PET-MAD-S 1.6 (machine-learned potential) gives Cu6Ta7 (No. 166) (+0.5% biaxial strain in the (0001) plane) an energy relative to the unstrained structure of 0.876 meV/atom and a half-trace of the in-plane stress tensor (compression negative) of 1.831 GPa. PBE0 predicts that CoBaSeSO8 (No. 8) (spins up-up-down) (remark: doubtful) has an E − E(parallel-spin start) of 5.186 meV per Co atom. LDA (VWN) predicts that HfMo3S6Te2 (P3m1) has a calculated band gap of 0.0 eV. PET-OMat-S (machine-learned potential) gives Ge5C3 (No. 215) a ΔEf of 0.6 eV atom⁻¹. Measurements on unstrained SnNi3 (P63/mmc) find a band gap of 0 eV (metallic, no gap). HSEsol predicts that L12 SnNi3 (+2.4% uniaxial strain along [001]) has a calculated band gap of 0.0 eV. LAK gives Nb5TaN6 (No. 146) a density of states within about 0.4 eV of the Fermi energy of 0.289 states/eV per atom. MACE-MPA-0 (machine-learned potential) gives Cd7SSe4Te2 (No. 166) a Hill-averaged shear modulus GH of 21.26 GPa, a Young's modulus E in the Hill approximation of 56.04 GPa, an elastic modulus C11 of 77.13 GPa, an elastic modulus C12 of 38.73 GPa, an elastic modulus C13 of 37.12 GPa and an elastic modulus C33 of 81.00 GPa. In experiments on BaF2 (fluorite, Fm-3m) at ambient pressure, the smallest direct gap is 11.0 eV (single crystal, Γ15-Γ1 interband transition, above exciton peak, reflection spectra). TPSSh predicts that BaF2 (P63/mmc) (at 16 GPa) has a calculated minimum vertical band gap of 7.207 eV and a median of the optical transition energies of 14.89 eV. r²SCAN gives Nb2Pb3O8 (No. 166) a ΔEf of -2.1 eV atom⁻¹. rev-vdW-DF2 predicts that AlB2N3 (No. 8) (at 3 GPa) (remark: doubtful) has a mh* (harmonic average over directions) of 1.093 m₀. r²SCAN gives ZrNaPO5 (No. 15) a theoretical density of 3.654 g cm⁻³, a mean nearest-neighbor separation of 1.736 angstrom, a unit cell dimension a of 6.934 angstrom, a lattice parameter b of 8.739 angstrom, a c of 7.463 angstrom and a conventional unit-cell parameter β of 115.2 °. LDA gives Mo2IrAg2Pt3 (Pmm2) (-3% uniaxial strain along [001]) a density of states within about 0.2 eV of the Fermi energy of 0.910 states/eV per atom. SCAN0 predicts that MgSnPbTe3 (No. 44) (+3% biaxial strain in the (100) plane, other dimensions held) has a calculated minimum vertical band gap of 1.908 eV. PBEsol+DMFT gives Al3Fe5 (No. 65) (+1.5% uniaxial strain along [001]) a largest local d moment surviving at long times in the paramagnet of 2.081 μ_B and a largest equal-time local magnetic moment of any d shell of 2.451 μ_B. rev-vdW-DF2 gives PtVS2Te2 (No. 10) a theoretical density of 7.014 g cm⁻³, a mean nearest-neighbor separation of 2.501 angstrom, a unit cell dimension a of 6.031 angstrom, a lattice parameter b of 3.377 angstrom, a c of 6.595 angstrom and a conventional unit-cell parameter β of 94.75 °. GGA-PBEsol predicts that ordered Ga2.5Al0.5BN4 (No. 156) has an electron effective mass m* of 0.30 m₀.